Simulation summary

Calculations on Mg2Hg2SeS3 (space group Fmm2) with PET-OMat-S+D3(BJ) (machine-learned potential) yield a V/N of 25 Å³ per atom. Calculations on WAl5 (space group P6_322) with r2SCAN yield a V/N of 15 Å³ per atom. With PBEsol, we obtain for chalcopyrite magnesium silicon arsenide (space group I-42d) a V/N of 23 Å³ per atom. Calculations on Ta2N (space group P-31m) with PBEsol yield a V/N of 13 Å³ per atom. With r2SCAN, we obtain for BaSrLa2Cu2B2O10 (space group P4) a V/N of 13 Å³ per atom. Calculations on K2Pb7 (space group P-3m1) with PET-OMAD-S (machine-learned potential) (remark: doubtful: it relaxed to a cell whose proportions differ from the given one's by over 8%) yield a V/N of 34 Å³ per atom. With rigid-ion Morse (force field), we obtain for ZrGe2SiO8 (space group Pm) a V/N of 10 Å³ per atom. When Nb2O5 (C2/c) is measured, the volume is 11.91 Å³/atom (diffraction). With PBE, we obtain for Nb2O5 (space group Pbam) a V/N of 18 Å³ per atom.